First-principles data

With LDA, we obtain for ordered Ti0.5Zr0.5C (P4/mmm) a formation energy of -0.83 eV/atom.
With PBE+D3(BJ), we obtain for ordered Ga0.2Al0.8P (Imm2) a hole mass (harmonic mean over directions) of 0.323 m_e.
Calculations on S4TaW (P-6m2) (+1% biaxial strain in the (0001) plane) with PBE+D3(BJ) yield a density of states within about 0.2 eV of the Fermi level of 0.390 states/eV per atom.
With PET-OMat-S (machine-learned potential), we obtain for CoMnP (P-62m) (+2.4% biaxial strain in the (0001) plane) a volume of 11.6 Å³/atom. When unstrained CoMnP (Pnma) is measured, the volume is 11.63 Å³/atom (diffraction).
Calculations on Pd2PrSb2 (I4/mmm) with PBE yield a formation energy of -0.77 eV/atom.
Calculations on Ba2SrTi3O9 (Cmmm) (-1.2% uniaxial strain along [100]) with r2SCAN yield a lattice constant a of 5.551 Å, a lattice constant b of 16.87 Å, a lattice constant c of 3.982 Å, a density of 5.787 g/cm³, a mean distance to the nearest neighbour of 2.135 Å and a shortest distance from Ti to its first shell of neighbours of 1.963 Å.
With HSEsol, we obtain for O2Ti(B) (C2/m) a calculated smallest direct gap of 4.564 eV. When TiO2 (anatase, I41/amd) is measured, the smallest direct gap is 3.5 eV.
Calculations on CSi3 (R3m) with PBE yield a volume of 14.8 Å³/atom.
With rigid-ion Morse (force field), we obtain for t-O2Zr (+1.5% shear strain between [001] and [100]) (remark: doubtful: this method may have relaxed the cell to another structure than the given one) an energy relative to the unstrained cell of 0.858 meV/atom and a shear stress of 1.667 GPa.
With PBEsol, we obtain for Hf2NiRu (Immm) a density of states within about 0.4 eV of the Fermi level of 0.772 states/eV per atom.
With PBEsol, we obtain for CrNaSe2 (R-3m) (remark: doubtful) a hole mass (harmonic mean over directions) of 2.943 m_e.
With PBE, we obtain for K4Ni7Si2 (R-3m) a largest spin moment on one atom of 0.150 μB.
Calculations on As2Cu3I2Ta (Cmm2) (+0.75% biaxial strain in the (010) plane) with r2SCAN yield a calculated smallest direct gap of 0.984 eV.
Calculations on MgZnSeTe (R3m) with PET-OMat-S (machine-learned potential) (remark: without LO-TO splitting) yield a highest zone-center phonon of 257 cm-1.
With optB88-vdW, we obtain for SnCdS2 (P-6m2) a formation energy of -0.44 eV/atom.
Calculations on cubic O3PbZr (Pm-3m) with LDA (remark: doubtful) yield a hole mass (harmonic mean over directions) of 0.443 m_e.
With vdW-DF-cx, we obtain for Heusler TiFe2Sn (Fm-3m) (-2.4% biaxial strain in the (001) plane) (remark: doubtful: the pseudopotential, basis or grid may have caused an error) a lowest optical phonon at the zone centre (negative if imaginary) of 210.8 cm⁻¹.
Calculations on HgMgTe3Zn (P3m1) (-3% biaxial strain in the (0001) plane) with PBE yield an energy relative to the unstrained cell of 13.54 meV/atom and a mean in-plane stress, positive in tension of -2.200 GPa.
Calculations on a sheet of Sn3PbO4 (+1.6% uniaxial strain in its plane, at right angles to a shortest lattice vector, other dimensions held) with PET-MAD-S 1.6 (machine-learned potential) (remark: without LO-TO splitting) yield a highest zone-center phonon of 534 cm-1.
With PBE, we obtain for ordered W0.5Mo0.5GeSi (Amm2) a formation energy of -0.20 eV/atom.
Calculations on ScIn2GaO6 (R3) with rSCAN yield an electron effective mass of 0.31 m_e.
With PET-OMAD-S (machine-learned potential), we obtain for ordered Al1.5Ga0.5NAs (Fmm2) a formation energy of -0.51 eV/atom.
Calculations on ordered In0.75Ga0.25Se0.5S0.5 (P3m1) (-1% biaxial strain in the (0001) plane) with PBE+D3(BJ) yield a volume of 26.3 Å³/atom.
Calculations on HfNZr (Pm) (+1.5% biaxial strain in the (001) plane, other dimensions held) with r2SCAN yield a density of states within about 0.4 eV of the Fermi level of 0.442 states/eV per atom, an energy relative to the unstrained cell of 8.531 meV/atom and a mean in-plane stress, positive in tension of 6.609 GPa.
Calculations on L12-ordered AgCu3 (+2% biaxial strain in the (001) plane, other dimensions held) with LDA (remark: doubtful) yield a mean Fermi velocity of 8.487 10⁵ m/s.
Calculations on a two-dimensional (2D) nanosheet of OSn (+4% uniaxial strain in its plane, at right angles to a shortest lattice vector) with WC yield an ionization potential of 5.46 eV.
Calculations on Bi2InN3 (P-3m1) with LDA (remark: doubtful: it includes the strain energy of another functional's geometry) yield a formation energy of 0.46 eV/atom.
Calculations on zinc-blende AlAs (F-43m) (-1.2% uniaxial strain along [001]) with PBE+D3(BJ) yield an electron effective mass of 0.43 m_e. When unstrained AlAs (zincblende, F-43m) is measured, the electron mass is 0.35 m_e (X minimum).
Calculations on ordered LiTa0.5Nb0.5O3 (R-3) (+1.5% biaxial strain in the (0001) plane) with MACE-MPA-0 (machine-learned potential) yield a lowest optical phonon at the zone centre (negative if imaginary) of -123.0 cm⁻¹.
With PET-OMAD-S (machine-learned potential), we obtain for In4TeSe2S (Fmm2) a formation energy of -0.37 eV/atom.
Calculations on ordered Ge0.2Si0.8C (I-4m2) with LDA (remark: doubtful) yield an electron effective mass of 0.30 m_e.
Calculations on Ge2InSbSe5 (P3m1) with rVV10 yield a formation energy of -0.31 eV/atom.